Simulation summary

At the Meep, on r2SCAN+U with the gap of HSE06 level, orthorhombic monocalcium ferrite (CaFe2O4) (Pnma) shows an ER of the wire-grid polarizer (WGP) at 365 nm of 2.6 dB and a transmission of the wire grid at 365 nm of 92 %. At the HSE06+D3 level, orthorhombic Bi2SeS2 (Pnma) shows a calculated electronic band gap of 1.70 eV. At the r2SCAN+rVV10 level, monoclinic silver orthovanadate shows a calculated density of 6.45 g/cm³, an energy relative to competing phases of -39 meV per atom and an energy of cohesion of 4.49 eV per atom. At the DFT (r2SCAN) level, rhombohedral Y3IrO6 (R-3) shows a κ_ph,a (300 K, r2SCAN BTE) of 9.48 W/(m K), a b-axis κ_l at T = 300 K obtained by solving the BTE with the r²SCAN functional of 9.48 W/(m K), a lattice thermal conductivity along the c axis at 300 K (BTE, r2SCAN) of 6.50 W/(m K), a phonon mean free path at which the normalized cumulative κ_L reaches 0.5 (BTE with r2SCAN, T = 300 K) of 69.0 nm, an average LTC at 300 K excluding isotope scattering, from r2SCAN Boltzmann transport calculations of 8.50 W/(m K) and a four-phonon contribution to the total scattering rate of heat-carrying phonons at 300 K (r2SCAN) of 4.38 %. At the DFT (r2SCAN) level, Mg14AgIn (P3m1) shows a magnetic moment per atom of 0.00 μB/atom. According to Meep, on r2SCAN, PrRh2P (Cmcm) has an ER of the wire-grid polarizer (WGP) at 365 nm of 28.0 dB and a transmission of the wire grid at 365 nm of 66 %. At the AMSET without the carriers' screening of phonons (r2SCAN's bands fitted to HSE06's, with spin-orbit coupling) level, monoclinic silicon(IV) sulfide (SiS2) (P21/c) shows an AMSET hole drift mobility at T = 600 K of 4 cm²/(V s), an AMSET-predicted Seebeck coefficient α at n_h = 10¹⁹ cm⁻³ and T = 600 K of 561 μV/K, an AMSET-calculated p-type mobility at 600 K along the axis with the second-highest mobility of 4 cm²/(V s), a 1/τ_POP (holes, pure crystal, 600 K) of 166.0 per ps, a relative contribution of polar optical phonons to hole scattering in the pure crystal at 600 K of 87 % and an electrical conductivity σ computed with AMSET for 10¹⁹ cm⁻³ hole doping at 600 K of 3 S/cm. According to DFT (r2SCAN), orthorhombic GeSCl2 (Pnna) has an enthalpy of formation of -0.83 eV per atom. At the r2SCAN+rVV10 level, tetragonal CaY3Se4 (I4/mmm) shows an energy width ΔE of the transparent range above the lowest plasmon resonance of 0.08 eV, a hyperbolic window width ΔE of 0.06 eV, a C*_ab of 70, a lightness in CIE L*a*b* colour space of 69, a CIELAB red–green component of 22 and a colour coordinate b* of 66. At the DFT (r2SCAN) level, Ag6VF12 (R-3) shows a calculated density of 5.41 g/cm³, an energy relative to competing phases of 17 meV per atom, an energy of cohesion of 3.45 eV per atom and a total DOS at the Fermi energy of 0.33 per eV per atom. At the DFT (r2SCAN) level, orthorhombic Sr3UN4 (Fmm2) shows a κ_ph,a (300 K, r2SCAN BTE) of 4.93 W/(m K), a b-axis κ_l at T = 300 K obtained by solving the BTE with the r²SCAN functional of 6.51 W/(m K), a lattice thermal conductivity along the c axis at 300 K (BTE, r2SCAN) of 4.07 W/(m K), a phonon mean free path at which the normalized cumulative κ_L reaches 0.5 (BTE with r2SCAN, T = 300 K) of 45.5 nm, an average LTC at 300 K excluding isotope scattering, from r2SCAN Boltzmann transport calculations of 5.18 W/(m K) and a relative weight of four-phonon processes in the scattering of heat-conducting phonons at 300 K (r2SCAN Boltzmann transport) of 13.6 %. At the r2SCAN, for the best-conducting or the mean polarisation level, Er2Cu2Pb (P4/mbm) (remark: above a zero of ε1 at 2.70 eV that is too damped to count) shows a first plasmon energy E_p (best-conducting or mean polarisation) of 13.76 eV. According to DFT (r2SCAN), the (10-12) surface of Zr2Se (P63/mmc) has an E_vac − E_F of 3.57 eV. At the DFT (r2SCAN) level, rhombohedral CaNiF6 (R-3) shows an enthalpy of formation of -2.68 eV per atom. According to DFT (r2SCAN), monoclinic K3GaS3 (P21/c) has an enthalpy of formation of -1.33 eV per atom. According to DFT (r2SCAN), monoclinic CsAg(SeO4)2 (C2/m) has a κ_L along the highest-κ direction at 300 K (r2SCAN, BTE) of 2.43 W/(m K). At the r2SCAN, from the optical spectrum level, 2H-tantalum(IV) selenide (wavelength: 775, thickness: 10) shows a Drude plasma energy ħω_p of 2.80 eV. As measured, TaSe2 (P63/mmc) has a plasma energy of 0.746 eV (single crystal, along c, polarised reflectivity). According to anisotropic Eliashberg theory in r2SCAN, orthorhombic Hf3CSb (Cmcm) has a superconducting transition temperature from anisotropic Eliashberg theory with the r2SCAN functional of 0.3 K. At the Boltzmann equation in r2SCAN+rVV10 level, rhombohedral ordered Sn0.25Si0.75Te (R3m) shows a ratio of coherence conductivity κ_c to total lattice thermal conductivity κ_L at 300 K (BTE with the r2SCAN functional) of 8.67 %, a lattice thermal conductivity anisotropy κ_max/κ_min at 300 K (dispersion-corrected r2SCAN) of 1.16, a lattice thermal conductivity along the least conductive direction at 300 K (dispersion-corrected r2SCAN) of 2.08 W/(m K), a mean relative phonon linewidth at 300 K (dispersion-corrected r2SCAN) of 3.5 % and a directionally averaged lattice thermal conductivity κ_L at 300 K from the r2SCAN phonon BTE of 2.30 W/(m K). At the DFT (PBEsol) level, monoclinic Co4ZnGa11 (P2/m) shows a bulk elastic modulus of 116 GPa. At the isotropic Eliashberg theory in r2SCAN level, hexagonal BaRh2Zn3 (P6/mmm) (spin-orbit: if heavy) shows a r2SCAN-based isotropic Migdal–Eliashberg critical temperature corrected for spin-orbit interaction where applicable of 0.0 K. According to isotropic Eliashberg theory in r2SCAN, rock-salt yttrium monoarsenide has a r2SCAN-based isotropic Migdal–Eliashberg critical temperature corrected for spin-orbit interaction where applicable of 0.0 K. According to DFT (r2SCAN), Ti3Zn3O (Fd-3m) has a bulk elastic modulus of 148 GPa. At the r2SCAN+rVV10 level, orthorhombic SrZnF4 (Cmc21) shows an atomic volume of 13.4 Å³ per atom. Measurements on SrZnF4 (I41/a) find a volume of 14.42 Å³/atom (diffraction). At the DFT (r2SCAN) level, monoclinic Ca2Pt2Ga (C2/c) shows an atomic volume of 21.1 Å³ per atom. At the DFT (r2SCAN) level, tetragonal KAlTe2 (I4/mcm) shows an atomic volume of 32.8 Å³ per atom. At the DFT (r2SCAN) level, a (10-14)-oriented surface of rhombohedral C3A (Ca3Al2O6) (R3c) (remark: may be polar) shows a surface energy σ of 1.65 J/m^2. According to DFT (r2SCAN), a (10-10)-oriented beta-tellurium(VI) oxide surface has a surface energy σ of 1.43 J/m^2. At the DFT (r2SCAN) level, monoclinic Ta2V2CN (Cm) shows a calculated electronic band gap of 0.00 eV. At the r2SCAN-L level, tetragonal Ag2CdSiS4 (I-42m) (element: Cd) shows a mean nuclear magnetic shielding of cadmium-113 of 3352 ppm and a σ(¹¹³Cd) spread between sites of 0 ppm. At the RPBE against the same mixture relaxed again level, orthorhombic scandium digermanide (ScGe2) (Cmcm) (compare: mixture) shows an E_RPBE(compound) − E_RPBE(competing-phase mixture) of -2 meV per atom. At the the bands' velocities (r2SCAN, with PBEsol's spin-orbit correction) level, mitrofanovite Pt3Te4 (R-3m) shows a Drude plasma frequency calculated with r2SCAN of 3.76 eV.